{"compound": "trigonal Fe₂GeRh₃", "space_group": "P3̄m1", "method": "r²SCAN", "density [g/cm³]": 10.13, "mean distance to the nearest neighbour [Å]": 2.544, "lattice constant a [Å]": 4.223, "lattice constant c [Å]": 10.47, "mean distance from the Rh site to its first shell of neighbours [Å]": 2.679}
{"compound": "monoclinic LaLuRb₂Te₄", "space_group": "P2/m", "method": "vdW-DF-cx", "volume [Å³/atom]": 37}
{"compound": "Hf6ZrTiN2", "space_group": "P4/mmm", "method": "PBEsol", "formation energy [eV/atom]": -0.8}
{"compound": "In2S3", "space_group": "R-3m", "experiment": "In2S3 (R-3c): volume = 21.83 Å³/atom (diffraction)", "method": "r²SCAN+D3(BJ)", "volume [Å³/atom]": 22}
{"compound": "tetragonal O₄Pb₂Ta", "space_group": "I4/mmm", "method": "r²SCAN", "formation energy [eV/atom]": -1.9}
{"compound": "hexagonal Hg₂U", "space_group": "P6/mmm", "experiment": "volume = 23.00 Å³/atom (diffraction)", "method": "PBEsol", "volume [Å³/atom]": 22}
{"compound": "D019 Fe₃Ga", "system": "+1.5% biaxial strain in the (0001) plane", "experiment": "unstrained Fe3Ga (Fm-3m): ordered moment = 1.5 μB (for Fe, 298 K, site A)", "method": "r²SCAN", "density of states within about 0.2 eV of the Fermi level [states/eV per atom]": 0.553, "spin polarisation near the Fermi level [%]": -24.87, "largest spin moment on one atom [μB]": 2.543}
{"compound": "trigonal CsInMo₂O₈", "space_group": "P3̄m1", "system": "+2.4% uniaxial strain along [11-20], other dimensions held", "method": "r²SCAN", "energy relative to the unstrained cell [meV/atom]": 2.411, "uniaxial stress, positive in tension [GPa]": 1.880}
{"compound": "tetragonal B₂Ti₂W", "space_group": "P4/mbm", "method": "PET-MAD-S 1.6 (machine-learned potential)", "bulk modulus [GPa]": 207}
{"compound": "orthorhombic Al₂BGaN₄", "space_group": "Imm2", "method": "r²SCAN", "lattice constant a [Å]": 2.960, "lattice constant b [Å]": 10.37, "lattice constant c [Å]": 5.208, "density [g/cm³]": 3.956, "mean distance to the nearest neighbour [Å]": 1.687}
{"compound": "rhombohedral CdSeSnTe", "space_group": "R3m", "system": "on the lattice of SnGeSeTe", "method": "r²SCAN+rVV10", "density of states within about 0.2 eV of the Fermi level [states/eV per atom]": 0.097}
{"compound": "triclinic C₂₂H₁₀Cl₄N₂", "space_group": "P1̄", "system": "at 1.5 GPa", "method": "r²SCAN+rVV10", "electron effective mass [m_e]": 1.48}
{"compound": "Al4N2AsSb", "space_group": "Pmm2", "system": "+2% biaxial strain in the (100) plane", "method": "sX-LDA", "density of states within about 0.2 eV of the Fermi level [states/eV per atom]": 0.170}
{"compound": "cubic Co₄Fe₈GaGe₃", "space_group": "P4̄3m", "method": "SevenNet-l3i5 (machine-learned potential)", "shear modulus (Hill average) [GPa]": 28.49, "Young's modulus (Hill average) [GPa]": 80.05, "elastic constant C11 [GPa]": 145.0, "elastic constant C12 [GPa]": 138.4, "elastic constant C44 [GPa]": 79.96, "Poisson's ratio (Hill average)": 0.405}
{"compound": "InBi", "space_group": "P4/nmm", "system": "-3.6% biaxial strain in the (100) plane", "method": "WC", "remark": "doubtful", "mean Fermi velocity [10⁵ m/s]": 6.166}
{"compound": "tetragonal HfK₂O₆Ta", "space_group": "P4/mmm", "system": "P4/mmm order with 67% unlike pairs", "method": "r²SCAN", "density [g/cm³]": 6.587, "mean distance to the nearest neighbour [Å]": 2.175}
{"compound": "Cs2Na2HfS4", "space_group": "C222", "method": "MACE-MPA-0 (machine-learned potential)", "volume [Å³/atom]": 35}
{"compound": "Mg2Sc2Pt3", "space_group": "R-3m", "system": "+3% biaxial strain in the (0001) plane", "method": "PET-OMAD-S (machine-learned potential)", "volume [Å³/atom]": 19}
{"compound": "VNiGe", "space_group": "P-62m", "method": "SevenNet-l3i5 (machine-learned potential)", "bulk modulus [GPa]": 176}
{"compound": "CoPt3Al2", "space_group": "P4mm", "method": "PBEsol", "formation energy [eV/atom]": -0.6}
{"compound": "monoclinic In₅Te₆", "space_group": "C2/m", "method": "r²SCAN-L", "volume [Å³/atom]": 31}
{"compound": "trigonal Al₁₀TiW", "space_group": "P312", "system": "+0.5% biaxial strain in the (0001) plane", "method": "MACE-MPA-0 (machine-learned potential)", "energy relative to the unstrained cell [meV/atom]": 0.583, "mean in-plane stress, positive in tension [GPa]": 1.193}
{"compound": "CdTe2O5", "space_group": "C2/c", "method": "HSE06", "calculated smallest direct gap [eV]": 3.619}
{"compound": "orthorhombic MgPb₃Se₂Te₂", "space_group": "Cmm2", "method": "HSE06", "calculated band gap [eV]": 1.1}